ordered CuI0.25Cl0.75 (space group P-43m), -1% biaxial strain in the (111) plane / GFN1-xTB (tight binding) / volume: 22.7 Å³/atom
Ti3C2Ge (space group P63/mmc), -3% uniaxial strain along [1-100] / DFT-r2SCAN / calculated band gap: 0.00 eV [measured: unstrained Ti3C2Ge (MAX phase, P63/mmc): band gap 0 eV (a metal, no gap)]
K4ZnP2 (space group C2221), +1.5% biaxial strain in the (001) plane / RPBE (remark: doubtful) / hole mass (harmonic mean over directions): 1.521 m_e
niobium nitride (space group Fm-3m) / RPBE / volume: 11.0 Å³/atom [measured: volume 10.52 Å³/atom (diffraction)]
ZrSi3O8 (space group R3m) / DFT-PBEsol / volume: 20.0 Å³/atom
Al6Se5S, nanosheet, +2% biaxial strain in its plane / PBE+D2 / calculated smallest direct gap: 2.005 eV
ordered Cd0.25Zn0.75S (space group Pm), -2.4% biaxial strain in the (100) plane / Stillinger-Weber (force field) / volume: 20.5 Å³/atom
MgZnO2 (space group P-6m2), +1.6% uniaxial strain along [0001] / GW (G₀W₀@PBEsol) / calculated smallest direct gap: 3.749 eV [measured: MgZnO2 (alloy, P63mc): band gap 4.5 eV (film)]
Fe6PtNi5 (space group P4/mmm), +1.6% uniaxial strain along [110], other dimensions held / DFT-PBE / mean distance to the nearest neighbour: 2.528 Å / shortest distance from Ni to its first shell of neighbours: 2.522 Å / longest distance from Ni to its first shell of neighbours: 2.593 Å
AgAs2 (space group I4/mmm) / MACE-MPA-0 (machine-learned potential) / formation energy: 0.26 eV/atom
CoB2SnO6 (space group R-3) / DFT-r2SCAN / largest spin moment on one atom: 2.730 μB
BePbF4 (space group Pnma), at 0.5 GPa / rev-vdW-DF2 / longest distance from Pb to its first shell of neighbours: 2.473 Å / change in volume: -2.848 %
CSi9 (space group Imm2) / GFN1-xTB (tight binding) (remark: doubtful: so small a gap may close between the k-points) / calculated band gap: 0.09 eV
ordered In0.25Ga0.25Al0.5N (space group P-42m), +4.5% biaxial strain in the (100) plane / DFT (LDA) / lattice constant c: 4.715 Å / density: 5.123 g/cm³ / mean distance to the nearest neighbour: 1.954 Å / shortest distance from Ga to its first shell of neighbours: 1.980 Å / longest distance from Ga to its first shell of neighbours: 1.980 Å / strain normal to the (100) plane: -5.591 %
Sc3YGaN5 (space group R3m) / DFT-PBE / density: 5.129 g/cm³ / mean distance to the nearest neighbour: 2.259 Å / lattice constant a: 3.231 Å / lattice constant c: 39.04 Å / mean distance from the Ga site to its 6 nearest neighbours: 2.213 Å
magnesium sulfide (space group P63mc), +1% biaxial strain in the (0001) plane / DFT (LDA) / volume: 22.6 Å³/atom [measured: unstrained MgS (Fm-3m): volume 17.61 Å³/atom (diffraction)]